Computed values

## alpha-quartz SiO2 (P3121)
DFT (LDA) results
remark: doubtful: it includes the strain energy of another functional's geometry
formation energy: -3.09 eV/atom
experiment: formation enthalpy -910.9 kJ/mol (298 K, Kubaschewski thermochemical tables)

## NbSiC<sub>2</sub> (P6<sub>3</sub>mc, No. 186)
DFT (LDA) results
DOS within ~0.2 eV of E<sub>F</sub>: 0.428 states/eV per atom

## MnP-type NiSi, ε<sub>biax</sub> = -2.4% in the (001) plane
rSCAN results
DOS within ~0.2 eV of E<sub>F</sub>: 0.273 states/eV per atom

## W<sub>3</sub>ZrSe<sub>8</sub> (Pmm2, No. 25)
DFT-PBEsol results
calculated band-gap energy: 0.00 eV

## delafossite CuAlO<sub>2</sub> (R-3m, No. 166)
DFT-r2SCAN results
mean atomic volume: 9.9 Å³/atom
experiment: volume 10.04 Å³/atom (diffraction)

## Co<sub>3</sub>Bi<sub>2</sub>Te<sub>2</sub> (C2/m, No. 12)
MACE-MPA-0 (machine-learned potential) results
mean atomic volume: 22.9 Å³/atom

## ordered Mg<sub>0.5</sub>Cd<sub>0.25</sub>Zn<sub>0.25</sub>O (P3m1, No. 156), pressure: 6 GPa
DFT (LDA) results
unit-cell parameter a: 3.236 Å
c: 10.55 Å
ρ: 5.040 g cm⁻³
average distance from each atom to its closest neighbor: 1.946 Å
shortest Zn–neighbor distance in the first coordination shell: 1.918 Å
longest center-to-vertex distance in the Zn coordination polyhedron: 1.958 Å

## NiFe (P4/nmm, No. 129), relaxed from P4/nmm
DFT (LDA) results
remark: doubtful: it includes the strain energy of another functional's geometry
formation energy: 0.05 eV/atom

## ferroelectric LiNbO3 (R3c), -3% uniaxial strain along [1-100]
DFT-PBEsol results
total (electronic + ionic) dielectric constant: 35.8
experiment: unstrained LiNbO3 (R3c): static permittivity 28 (single crystal, 298 K, component along modulating field)

## CeTi<sub>2</sub>Sn<sub>2</sub>Sb (P4mm, No. 99)
MACE-MPA-0 (machine-learned potential) results
lowest zone-center optical phonon frequency (negative if imaginary): 34.16 cm-1

## NaMn<sub>4</sub>SbO<sub>7</sub> (Cmc2<sub>1</sub>, No. 36)
PBE+U results
net magnetic moment μ: 0.00 μ_B/atom

## YGa5N6 (Cm)
DFT-PBEsol results
ρ: 5.848 g cm⁻³
average distance from each atom to its closest neighbor: 1.962 Å
unit-cell parameter a: 12.02 Å
b lattice parameter: 3.276 Å
c: 7.782 Å
lattice angle β of the conventional cell: 104.7 deg

## La4MnO7 (P63mc)
PBE+U results
mean atomic volume: 16.2 Å³/atom

## ordered Sn<sub>0.25</sub>Si<sub>0.25</sub>Ge<sub>0.5</sub> (P3m1, No. 156), ε<sub>biax</sub> = +2% in the (0001) plane
DFT-PBE results
out-of-plane strain ε<sub>⊥</sub> for the (0001) orientation: -0.604 %

## ordered YSc<sub>1.5</sub>In<sub>0.5</sub>N<sub>3</sub> (Cm, No. 8)
DFT-PBE results
unit-cell parameter a: 17.17 Å
b lattice parameter: 3.318 Å
c: 5.712 Å
ρ: 5.518 g cm⁻³
average distance from each atom to its closest neighbor: 2.296 Å
lattice angle β of the conventional cell: 108.8 deg

## Hf<sub>3</sub>WTi<sub>2</sub>N<sub>6</sub> (C2/m, No. 12)
DFT (LDA) results
remark: doubtful: it includes the strain energy of another functional's geometry
formation energy: -1.80 eV/atom

## Pb<sub>2</sub>SiN<sub>2</sub>Cl<sub>2</sub> (C2/m, No. 12), pressure: 2 GPa
DFT-PBEsol results
mean atomic volume: 19.1 Å³/atom

## InGaAlP<sub>3</sub> (P3m1, No. 156)
SevenNet-0 (machine-learned potential) results
formation energy: -0.41 eV/atom

## TiO2 (P3121)
MACE-MPA-0+D3(BJ) (machine-learned potential) results
K<sub>0</sub>: 14 GPa
experiment: TiO2 (P42/mnm): bulk modulus 213 GPa (Hill average of measured elastic constants)

## ScB<sub>3</sub>N<sub>4</sub> (Imm2, No. 44)
optB88-vdW results
DOS within ~0.2 eV of E<sub>F</sub>: 0.176 states/eV per atom

## BSb (P63/mmc)
r2SCAN+rVV10 results
mean atomic volume: 23.4 Å³/atom

## Ca<sub>4</sub>ScNbSe<sub>8</sub> (C2/m, No. 12)
DFT-PBE results
mean atomic volume: 27.4 Å³/atom

## ordered W<sub>0.75</sub>Mo<sub>0.25</sub>O<sub>3</sub> (I4mm, No. 107), ε<sub>biax</sub> = +2.4% in the (001) plane
DFT-PBEsol results
unit-cell parameter a: 7.705 Å
c: 7.740 Å
ρ: 6.067 g cm⁻³
average distance from each atom to its closest neighbor: 1.854 Å
shortest Mo–neighbor distance in the first coordination shell: 1.750 Å
longest center-to-vertex distance in the Mo coordination polyhedron: 1.931 Å

## alpha-cristobalite GeO2 (P41212), -0.8% biaxial strain in the (001) plane
DFT (LDA) results
E<sub>strain</sub>: 0.172 meV/atom
average in-plane stress (tensile positive): -0.257 GPa

## ReSeTe (Pm, No. 6)
optB88-vdW results
DOS within ~0.4 eV of E<sub>F</sub>: 0.501 states/eV per atom

## TaNbC (P3m1, No. 156), under uniaxial strain of -3% in the [0001] direction
PW91 results
DOS within ~0.4 eV of E<sub>F</sub>: 0.415 states/eV per atom

## ordered Si<sub>0.25</sub>Sn<sub>0.5</sub>Ge<sub>0.25</sub>O<sub>2</sub> (Cmm2, No. 35)
SevenNet-0 (machine-learned potential) results
lowest zone-center optical phonon frequency (negative if imaginary): 137.8 cm-1

## wurtzite ZnSe
RPBE results
mean atomic volume: 24.4 Å³/atom
experiment: volume 22.39 Å³/atom (diffraction)

## HfTiN2 (Pmmn), -3% biaxial strain in the (001) plane, other dimensions held
PET-MAD-S 1.6 (machine-learned potential) results
E<sub>strain</sub>: 37.26 meV/atom
average in-plane stress (tensile positive): -20.17 GPa

## Pb2ZrTiO6 (Pmm2), +1.6% biaxial strain in the (001) plane, other dimensions held
WC results
remark: doubtful
direction-averaged hole mass m<sub>h</sub> (harmonic mean): 0.555 m₀

## Li<sub>2</sub>AgH<sub>3</sub> (C2/m, No. 12)
SevenNet-0+D3(BJ) (machine-learned potential) results
formation energy: -0.28 eV/atom

## AuIn<sub>2</sub>Sn<sub>2</sub>Sb (R3m, No. 160), ε<sub>biax</sub> = +1.2% in the (0001) plane
rev-vdW-DF2 results
mean atomic volume: 29.4 Å³/atom